Calculated properties

* WMo₃Ge₄Si₄ (P4mm, #99): r2SCAN lattice parameter a 4.616 angstrom, unit-cell parameter c 8.011 angstrom
* Ba₂Fe₄S₃Se₃ (Amm2, #38): PBEsol (remark: doubtful) lattice parameter a 5.206 angstrom, lattice parameter b 8.755 angstrom, unit-cell parameter c 10.62 angstrom
* Bi₆Te₅Se (P3m1, #156): PBE+D3(BJ) lattice parameter a 4.387 angstrom, unit-cell parameter c 23.64 angstrom
* Si3Se2O4 (C2), B substituting for Si (4-fold site), 1 in 9: PBE lattice parameter a 5.285 angstrom, lattice parameter b 10.40 angstrom, unit-cell parameter c 5.843 angstrom, doped-site bond distance d_avg, averaged over the 2 nearest neighbours 1.417 angstrom, change in average atomic volume -1.975 %
* SnMgTiTe₄, Au_Sn in a sheet, on 1 of 4 sublattice sites: PBE lattice parameter a 4.048 angstrom, thickness between the outermost atoms 11.45 angstrom, doped-site bond distance d_avg, averaged over the 3 nearest neighbours 2.832 angstrom, relative variation of the area per atom -3.666 %
* SnSi₂Ge₃ (Imm2, #44): r2SCAN lattice parameter a 4.047 angstrom, lattice parameter b 12.14 angstrom, unit-cell parameter c 5.737 angstrom, density 4.629 g cm⁻³, average distance from each atom to its closest neighbor 2.432 angstrom, shortest distance between non-H atoms 2.397 angstrom
* Pb2ZrTiO6 (Pm), F substituting for O (next to 2 Zr), 1 in 18: PBE lattice parameter a 4.384 angstrom, lattice parameter b 8.096 angstrom, unit-cell parameter c 4.062 angstrom, doped-site bond distance d_avg, averaged over the 2 nearest neighbours 2.391 angstrom, change in average atomic volume 0.521 %
* SnSiO₄ (Cmmm, #65), Bi_Sn, on 1 of 4 sublattice sites: r2SCAN lattice parameter a 6.323 angstrom, lattice parameter b 6.505 angstrom, unit-cell parameter c 2.990 angstrom, doped-site bond distance d_avg, averaged over the 6 nearest neighbours 2.163 angstrom, change in average atomic volume 3.717 %
* Cd2SnO4 (Pbam), Al substituting for Cd, 1 in 8: PBE lattice parameter a 5.565 angstrom, lattice parameter b 10.08 angstrom, unit-cell parameter c 3.240 angstrom, doped-site bond distance d_avg, averaged over the 6 nearest neighbours 2.066 angstrom, change in average atomic volume -1.763 %
* Zr₈C₃N₅ (Cmm2, #35): PBE lattice parameter a 6.569 angstrom, lattice parameter b 9.258 angstrom, unit-cell parameter c 6.567 angstrom
* WMo₃STe₇ (Pm, #6): PBE+D3(BJ) lattice parameter a 6.290 angstrom, lattice parameter b 3.414 angstrom, unit-cell parameter c 13.35 angstrom
* PdSe2 (Pa-3), Te substituting for Se, 1 in 16: r2SCAN lattice parameter a 6.268 angstrom, doped-site bond distance d_avg, averaged over the 4 nearest neighbours 2.643 angstrom, change in average atomic volume 1.522 %
* MgZnSe₂ (R-3m, #166), In_Zn, on 1 of 7 sublattice sites: r2SCAN lattice parameter a 3.844 angstrom, unit-cell parameter c 18.85 angstrom, doped-site bond distance d_avg, averaged over the 6 nearest neighbours 2.770 angstrom, change in average atomic volume 2.338 %
* WMoSTe3 (P3m1), Br substituting for S, 1 in 4: rev-vdW-DF2 lattice parameter a 3.464 angstrom, unit-cell parameter c 13.71 angstrom, doped-site bond distance d_avg, averaged over the 3 nearest neighbours 2.665 angstrom, change in average atomic volume 2.069 %
* SnZrGe2Si2N8 (Pm): PBE lattice parameter a 8.266 angstrom, lattice parameter b 3.149 angstrom, unit-cell parameter c 8.305 angstrom
* YScN₂ (P4/mmm, #123), S_N (next to 4 Sc and 2 Y), on 1 of 16 sublattice sites: PBEsol lattice parameter a 3.336 angstrom, unit-cell parameter c 4.738 angstrom, doped-site bond distance d_avg, averaged over the 6 nearest neighbours 2.515 angstrom, change in average atomic volume 2.669 %
* Al2AsSb (P1), S substituting for As (site 3 of 3), 1 in 6: PBE lattice parameter a 4.246 angstrom, lattice parameter b 7.337 angstrom, unit-cell parameter c 11.11 angstrom, doped-site bond distance d_avg, averaged over the 4 nearest neighbours 2.553 angstrom, change in average atomic volume -0.076 %
* ZnNi₃O₄ (R-3m, #166), Al_Ni, on 1 of 12 sublattice sites: PBEsol lattice parameter a 5.888 angstrom, unit-cell parameter c 7.193 angstrom, doped-site bond distance d_avg, averaged over the 6 nearest neighbours 1.940 angstrom, change in average atomic volume 0.298 %
* FeCoPd (I4mm, #107): PBEsol lattice parameter a 2.691 angstrom, unit-cell parameter c 10.26 angstrom, density 9.886 g cm⁻³, average distance from each atom to its closest neighbor 2.480 angstrom, minimum interatomic distance 2.404 angstrom
* In₂GaN₃ (P3m1, #156), Sn_Ga (site 1 of 2), on 1 of 6 sublattice sites: PBE lattice parameter a 3.484 angstrom, unit-cell parameter c 17.05 angstrom, doped-site bond distance d_avg, averaged over the 4 nearest neighbours 2.161 angstrom, change in average atomic volume 1.909 %
* GeSb₂Se₄, I_Se (site 4 of 4) in a sheet, on 1 of 16 sublattice sites: rev-vdW-DF2 lattice parameter a 3.995 angstrom, thickness between the outermost atoms 11.25 angstrom, doped-site bond distance d_avg, averaged over the 3 nearest neighbours 3.250 angstrom, relative variation of the area per atom 0.355 %
* MgSnP2 (I-42d): PBE lattice parameter a 5.935 angstrom, unit-cell parameter c 11.60 angstrom, density 3.332 g cm⁻³, average distance from each atom to its closest neighbor 2.547 angstrom, minimum interatomic distance 2.543 angstrom
* Sr₂Co₂O₅ (P4/mmm, #123): PBE lattice parameter a 5.528 angstrom, unit-cell parameter c 3.696 angstrom
* α-GdB₃O₆: PBEsol lattice parameter a 9.643 angstrom, lattice parameter b 8.010 angstrom, unit-cell parameter c 6.210 angstrom [measured: b = 8.023 Å (single crystal, single-crystal X-ray diffraction, on the paper's own axes)]
* Si (P-1, #2), C_Si (site 4 of 4), on 1 of 32 sublattice sites: PBEsol lattice parameter a 3.787 angstrom, lattice parameter b 6.199 angstrom, unit-cell parameter c 7.131 angstrom, doped-site bond distance d_avg, averaged over the 4 nearest neighbours 1.976 angstrom, change in average atomic volume -3.965 %
* clausthalite (PbSe), Sb_Se, on 1 of 16 sublattice sites: PBE lattice parameter a 6.228 angstrom, doped-site bond distance d_avg, averaged over the 6 nearest neighbours 3.154 angstrom, change in average atomic volume 0.496 %
* 21R-SiC, B_C (site 5 of 7), 4.76% B doping: PBE lattice parameter a 3.101 angstrom, unit-cell parameter c 53.44 angstrom, doped-site bond distance d_avg, averaged over the 4 nearest neighbours 1.951 angstrom, change in average atomic volume 1.073 %
* NaCl-type BaTe: PBE lattice parameter a 7.076 angstrom [measured: a = 6.99 Å (rock-salt, 298 K)]
* LaIrIn₅ (P4/mmm, #123), Ag_Ir, on 1 of 4 sublattice sites: PBEsol lattice parameter a 4.712 angstrom, unit-cell parameter c 7.533 angstrom, doped-site bond distance d_avg, averaged over the 8 nearest neighbours 2.838 angstrom, change in average atomic volume 1.349 %
* ZrPtS₂Se₂, nanosheet: r2SCAN lattice parameter a 3.675 angstrom, lattice parameter b 6.104 angstrom, thickness between the outermost atoms 3.187 angstrom
* TaW₃S₄Se₄ (P3m1, #156), Al_W (site 1 of 3), on 1 of 9 sublattice sites: PBE+D3(BJ) lattice parameter a 3.267 angstrom, unit-cell parameter c 24.81 angstrom, doped-site bond distance d_avg, averaged over the 6 nearest neighbours 2.560 angstrom, change in average atomic volume 0.884 %
* SrCuSb (P6₃/mmc, #194), S_Sb, on 1 of 8 sublattice sites: r2SCAN lattice parameter a 4.452 angstrom, unit-cell parameter c 8.940 angstrom, doped-site bond distance d_avg, averaged over the 3 nearest neighbours 2.485 angstrom, change in average atomic volume -2.215 %